Calculated properties

At the HSE03+SOC level, eta-AuSn4 (Ccce) (+1.6% biaxial strain in the (001) plane, other dimensions held) shows a calculated band gap of 0.0 eV. At the GW (G₀W₀@PBEsol) level, monoclinic KO2SrTl (C2/m) shows a calculated band gap of 3.0 eV. According to HSE06, WRu3 (I4/mmm) has a calculated band gap of 0.0 eV. At the PBEsol level, wurtzite AsIn (P63mc) (+1% axial strain in the [11-20] direction) shows a calculated band gap of 0.0 eV. In the lab, AsIn (wurtzite, P63mc) shows a band gap of 0.44 eV (nanostructure, 300 K, polarized photocurrent spectroscopy). At the evGW0@r2SCAN level, tetragonal CuLa2LiO2S2 (P-4m2) shows a calculated band gap of 3.5 eV. According to HSE06, trigonal BeHg2STe2 (P3m1) has a calculated band gap of 0.4 eV. At the HISS level, tetragonal Mo5NbTi2 (I4/mmm) shows a calculated band gap of 0.0 eV. At the LDA level, monoclinic BrISr (C2/m) shows a calculated band gap of 3.7 eV. Experiment gives BrISr (Pnma) an optical gap of 5.7 eV (78 K). According to HSE06, hexagonal MgO3Pd (P6322) has a calculated band gap of 3.1 eV. According to HSE06, zinc-blende CdS (F-43m) has a calculated band gap of 2.1 eV. Experimentally, it has a band gap of 2.42 eV (sphalerite, 298 K). At the r2SCAN level, orthorhombic GaZr3 (Pmmn) shows a calculated band gap of 0.0 eV. At the optB86b-vdW level, MgHg4STe4 (I-4m2) (-0.75% biaxial strain in the (001) plane) shows a calculated band gap of 0.0 eV.